Calculated properties

## Pb2ZnSnTe4 in P2/m
SevenNet-l3i5 (machine-learned potential) results
volume: 31.8 Å3/atom

## HgCuAgGeTe<sub>4</sub> in C2, monoclinic, C2 atomic arrangement
DFT (PBEsol) results
volume: 29.9 Å3/atom

## TiIrCuIn in F-43m, +0.8% biaxial strain in the (111) plane
DFT (PBEsol) results
volume: 15.4 Å3/atom

## Bi2Te3-type In<sub>2</sub>Te<sub>3</sub>, +1.5% axial strain in the [11-20] direction
rVV10 results
volume: 32.4 Å3/atom
lab value: unstrained In2Te3 (F-43m): volume 35.18 Å³/atom (diffraction)

## TiMoZrHfO<sub>8</sub> in P222, orthorhombic
DFT (PBEsol) results
volume: 10.5 Å3/atom

## LaInHgS3 in Cmcm
BEEF-vdW results
volume: 31.0 Å3/atom

## NiFe<sub>2</sub> in P-3m1, trigonal
DFT (r2SCAN) results
volume: 11.6 Å3/atom

## Ca3Sc4O9 in R3
DFT (r2SCAN) results
volume: 13.0 Å3/atom

## Sn<sub>2</sub>NbS<sub>3</sub>Se<sub>3</sub> in R3, rhombohedral, P = 2 GPa
rev-vdW-DF2 results
volume: 23.1 Å3/atom

## NbTa<sub>5</sub>S<sub>8</sub> in Pm, monoclinic, P = 1.5 GPa
MACE-MPA-0 (machine-learned potential) results
volume: 19.0 Å3/atom

## OsHf<sub>2</sub>Si<sub>2</sub> in C2/m, monoclinic
PET-OMat-S (machine-learned potential) results
volume: 16.7 Å3/atom

## TiSb<sub>3</sub>P in Pm, monoclinic, +3% axial strain in the [010] direction
DFT (PBEsol) results
volume: 23.6 Å3/atom

## Co<sub>2</sub>Al in Fd-3m, cubic
DFT (PBEsol) results
volume: 11.7 Å3/atom

## ScGaB2O6 in R-3
DFT (r2SCAN) results
volume: 9.3 Å3/atom

## WSrBa<sub>2</sub>O<sub>6</sub> in C2/m, monoclinic, biaxial ε<sub>∥</sub> = +1.5%, (010) plane
hybrid DFT (HSE06) results
volume: 16.1 Å3/atom

## NbPd2 in Immm, at 12 GPa
DFT (r2SCAN) results
volume: 14.8 Å3/atom

## HfSnTe4 in P-3m1, 4 GPa
r²SCAN+D3(BJ) results
volume: 28.5 Å3/atom

## TeAsI in C2/m, monoclinic
vdW-DF3-opt1 results
volume: 31.2 Å3/atom

## SnHfS<sub>3</sub>Te in P3m1, trigonal
vdW-DF-C09 results
volume: 24.2 Å3/atom

## CdNiY<sub>2</sub> in P2<sub>1</sub>/m, monoclinic
DFT (r2SCAN) results
volume: 23.3 Å3/atom

## CAl<sub>4</sub>Cl<sub>6</sub>O in R3m, rhombohedral, P = 0.5 GPa
rVV10 results
volume: 25.2 Å3/atom

## AlTe in Fm-3m, cubic
DFT (r2SCAN) results
volume: 24.9 Å3/atom

## HgO in I4/mmm
DFT (r2SCAN) results
volume: 14.5 Å3/atom
lab value: HgO (Imm2): volume 16.13 Å³/atom (diffraction)

## MoMgF<sub>6</sub> in Fm-3m, cubic
MACE-MPA-0 (machine-learned potential) results
volume: 16.3 Å3/atom

## Al<sub>4</sub>Ru<sub>5</sub>Ta in P4/mmm, tetragonal
DFT (PBEsol) results
volume: 13.8 Å3/atom

## ordered SnS0.25Se0.25Te0.5 in P4/mmm, #123
SevenNet-l3i5 (machine-learned potential) results
volume: 29.5 Å3/atom

## stannite-type HgCu<sub>2</sub>GeS<sub>4</sub>, biaxial ε<sub>∥</sub> = -2%, (100) plane
DFT (PBEsol) results
volume: 19.4 Å3/atom
lab value: unstrained HgCu2GeS4 (I-42m): volume 19.84 Å³/atom (diffraction)

## CuLiK<sub>4</sub>AsSb in Cm, monoclinic
DFT (PBEsol) results
volume: 30.6 Å3/atom

## HgLi<sub>8</sub> in I4/mmm, tetragonal
r²SCAN-L results
volume: 18.1 Å3/atom

## FeSrN<sub>2</sub> in Cmce, orthorhombic
DFT (r2SCAN) results
volume: 13.9 Å3/atom

## Cu<sub>2</sub>Pt<sub>3</sub>Mo in P4/mmm, tetragonal
DFT (PBEsol) results
volume: 13.8 Å3/atom

## Zr<sub>3</sub>B<sub>2</sub> in P4/mbm, tetragonal
rev-vdW-DF2 results
volume: 15.0 Å3/atom